DFT results

1. trigonal Al₂In in No. 164, -3% biaxial strain parallel to (0001), zero out-of-plane strain: WC wavenumber of the lowest-lying optical phonon at the Brillouin zone centre (negative if imaginary) 43.54 cm⁻¹
2. orthorhombic Lu₄CO₃ in No. 65, -3% equibiaxial strain in (001): DFT (r2SCAN) calculated energy gap 0.00 eV
3. cubic carbon diselenide (CSe₂) in No. 205: vdW-DF-C09 (remark: doubtful: it includes the strain energy of another functional's geometry) total energy with respect to the R3̄c structure 611.0 meV per atom
4. monoclinic SnGa₂Co₃Ge in No. 15, spin-paired calculation: HSE12s electronic density of states near the Fermi level (within about 0.4 eV) 0.303 states/eV per atom
5. monoclinic ordered GaP₀.₅As₀.₅ in No. 8: DFT (r2SCAN) calculated lowest direct bandgap 1.603 eV; vs measured: GaP0.5As0.5 (alloy, F-43m): smallest direct gap 2.04 eV (polycrystal, 1e+17 carriers per cm³, 300 K, electroreflectance)
6. hexagonal HgSrAs in No. 187, in the SrAuAs lattice: TM electronic density of states near the Fermi level (within about 0.2 eV) 0.532 states/eV per atom, average Fermi velocity 5.451 10⁵ m/s
7. Eu2H3Cl in P-3m1, +2.4% biaxial strain in the (0001) plane, other dimensions held: hybrid DFT (HSE06) calculated energy gap 1.45 eV
8. rhombohedral Co₂Fe₂Mn₃ in No. 160, +1% equibiaxial strain in (0001): hybrid DFT (HSE06) calculated energy gap 0.00 eV
9. orthorhombic titanium orthosilicate (TiSiO₄) in No. 65: rigid-ion Morse (force field) Voigt–Reuss–Hill shear modulus 128.7 GPa, isotropic Young's modulus in the Voigt–Reuss–Hill (VRH) scheme 332.7 GPa, Poisson's ratio (Hill) 0.293, longitudinal sound velocity vl (polycrystalline) 10.31 km/s, polycrystalline shear wave velocity 5.579 km/s, elastic Debye temperature θD 879.3 K
10. C5FeO5 in C2/c, at 2 GPa: r2SCAN+D3(BJ) (remark: doubtful) effective mass of electrons 3.51 m_0
11. trigonal SnPtHf₆ in No. 147, +4.5% equibiaxial strain in (0001): DFT (r2SCAN) lattice strain Δd/d0 of the (0001) planes -3.611 %
12. hexagonal cadmium carbodiimide (CdCN₂) in No. 194: HSE06+BSE exciton binding energy (lowest direct state) 0.498 eV, RI at 589 nm (incl. excitons) 2.120
13. monoclinic Fe₂Ba₂AgN₃ in No. 9: MACE-MPA-0 (machine-learned potential) (remark: without LO-TO splitting) ω_max(Γ) 500 cm⁻¹
14. cubic AuScSr₂O₆ in No. 225: GW (G0W0 from r2SCAN) calculated energy gap 3.56 eV
15. rhombohedral In₃BSb₄ in No. 166, at a pressure of 6 GPa: SOGGA mean atomic volume 21.9 Å3/atom
16. monoclinic ReMnB₈ in No. 10, in the MnFeB₈ lattice: hybrid DFT (HSE06) net magnetic moment μ 0.06 μ_B/atom
17. orthorhombic Sn₄Ca₂Ba in No. 71: DFT (PBEsol) electronic density of states near the Fermi level (within about 0.2 eV) 0.472 states/eV per atom, Voigt–Reuss–Hill shear modulus 18.61 GPa, isotropic Young's modulus in the Voigt–Reuss–Hill (VRH) scheme 47.90 GPa, Poisson's ratio (Hill) 0.287, longitudinal sound velocity vl (polycrystalline) 3.462 km/s, polycrystalline shear wave velocity 1.892 km/s
18. Ba3MgFe2O9 in P-3m1: DFT (LDA) maximum local spin moment 2.122 μB
19. triclinic MnC₁₈N₅H₁₆O₄ in No. 2, +1.5% uniaxial strain parallel to [001]: hybrid DFT (HSE06) effective mass of electrons 2.46 m_0
20. orthorhombic POI₃ in No. 31, +1% uniaxial strain parallel to [001]: rev-vdW-DF2 elastic strain energy 0.029 meV per atom, uniaxial normal stress (compression negative) 0.074 GPa
21. orthorhombic AgCu₃O₄ in No. 47: hybrid DFT (HSE06) (remark: doubtful: it includes the strain energy of another functional's geometry) formation energy per atom -0.24 eV/atom
22. tetragonal CaGeAs₂ in No. 122: optB86b-vdW (remark: doubtful: the gap is so narrow that the bands may be inverted) harmonic mean of the directional hole effective masses 0.195 m_0
23. WIr2Co in Amm2: hybrid DFT (HSE06) (remark: doubtful) formation energy per atom -0.30 eV/atom
24. orthorhombic InAg₂AsS₄ in No. 39: PET-MAD-S 1.6 (machine-learned potential) (remark: doubtful: the cells may differ in a second way, such as a distortion that only some of them made, so their differences needn't come from the stated change) relative energy vs. I4̄ ordering -43.02 meV per atom
25. orthorhombic Ga₂BPAs₂ in No. 44, +1% equibiaxial strain in (001): vdW-DF-cx effective mass of electrons 0.31 m_0
26. orthorhombic InPd₄Cu in No. 65: DFT (PBEsol) wavenumber of the lowest-lying optical phonon at the Brillouin zone centre (negative if imaginary) 120.6 cm⁻¹
27. In4NPBi2 in P3m1, at 2 GPa: DFT (PBEsol) volume change -6.199 %
28. monoclinic C₁₃H₁₀N₄S₅ in No. 5, at a pressure of 0.5 GPa: Hartree-Fock calculated lowest direct bandgap 5.840 eV
29. monoclinic WNiSe₄ in No. 13, +0.75% uniaxial strain parallel to [100]: PBEsol+DMFT largest persistent d-electron local moment in the paramagnet 0.195 μB, largest unscreened (instantaneous) d-shell local moment 1.085 μB, quasiparticle mass enhancement 1.169
30. rhombohedral Sb₄Te₃ in No. 166, -1.2% uniaxial strain parallel to [0001]: SCAN+rVV10 mean atomic volume 31.1 Å3/atom; vs measured: unstrained Sb4Te3 (R-3m): volume 31.50 Å³/atom (293 K, diffraction)
31. trigonal CuEu₂H₆ in No. 164: DFT (r2SCAN) net magnetic moment μ 1.48 μ_B/atom
32. monoclinic PtVSe₃Te in No. 8, +3% biaxial strain parallel to (100), zero out-of-plane strain: HSE06+D3(BJ) maximum local spin moment 1.422 μB